First-principles data

formula; space group; system; method; remark; result; lab value
HfMoN2 (hafnium molybdenum nitride); #187; (11-20) surface plane, 7.3 Å thick; revPBE; -; average DOS within approximately ±0.2 eV of the Fermi level 0.550 states/eV per atom; -
Ca4Ti2SiGeO12; #139; -; PW91; doubtful: it includes the strain energy of another functional's geometry; formation energy per atom -2.80 eV/atom; -
CuGaGe2O6; #146; neutral V_Cu center, 40-site supercell; PBE+D3; -; average DOS within approximately ±0.4 eV of the Fermi level 0.185 states/eV per atom; -
(110)-oriented L21-TiNi2Al surface; -; 4.2 Å thick; DFT-PBE; -; workfunction 4.26 eV; -
BaSrTi2O6 (barium strontium titanium oxide); #225; -; PET-MAD-S 1.6 (machine-learned potential); -; "polycrystalline shear modulus in the Voigt-Reuss-Hill approximation 114.4 GPa; VRH Young's modulus 280.6 GPa; polycrystalline Poisson's ratio ν (Hill average) 0.226; longitudinal acoustic velocity (polycrystalline average) 7.597 km/s; S-wave velocity of the polycrystalline material 4.519 km/s; Debye characteristic temperature from elastic data 644.4 K"; -
(11-20)-oriented WC-type NbN surface; -; 11.7 Å thick; MACE-MPA-0 (machine-learned potential); -; E_surf 2.40 J/m^2; -
FeCo2NiB2 (iron cobalt nickel boride); #8; neutral V_Fe center, 36-site supercell; DFT-r2SCAN; -; "average DOS within approximately ±0.4 eV of the Fermi level 0.679 states/eV per atom; spin polarization near EF -61.14 %; total spin magnetic moment of the cell 29.98 μB; maximum local spin moment 2.550 μB"; -
Al2CTe; R3m; (11-20) surface, 9.2 Å film; SevenNet-0 (machine-learned potential); -; E_surf 0.38 J/m^2; -
Mg3Al2N4 (magnesium aluminum nitride); #15; -; B3LYP; -; "computed widest band gap in the vicinity of the Fermi level 4.617 eV; computed energy of the lowest unoccupied state relative to the highest occupied state 4.617 eV"; -
cubic SrTiO3; Pm-3m; -; mBJ; -; "computed widest band gap in the vicinity of the Fermi level 2.764 eV; computed energy of the lowest unoccupied state relative to the highest occupied state 2.764 eV"; band gap 3.2 eV (298 K)
Ta2VMoO6 (tantalum vanadium molybdenum oxide); #146; -; DFT-r2SCAN; -; "calculated density 9.085 g/cc; average distance from each atom to its closest neighbor 2.032 Å; lattice parameter a 4.920 Å; c-axis length 15.82 Å; mean V–neighbor distance (6 nearest neighbors) 2.051 Å; mean Ta–neighbor distance (6 nearest neighbors) 2.083 Å"; -
Mg3SSe2; P3m1; (11-20) surface, 8.3 Å film; DFT (LDA); -; E_vac − E_VBM 6.40 eV; -
(110)-oriented V surface; #229; 6.3 Å thick; DFT-PBEsol; -; E_surf 2.73 J/m^2; V (bcc, Im-3m): mean surface energy 2.5 J/m²
(101)-oriented C16 Zr2Fe surface; -; 4.2 Å thick; PET-OMat-S (machine-learned potential); -; E_surf 1.51 J/m^2; -
La2ScInO6 (lanthanum scandium indium oxide); #14; -; DFT-PBEsol; doubtful; electron effective mass 0.82 m₀; -
Be; P63/mmc; -; DFT-PBE; -; average volume per atom 8.0 Å³ per atom; volume 8.11 Å³/atom (diffraction)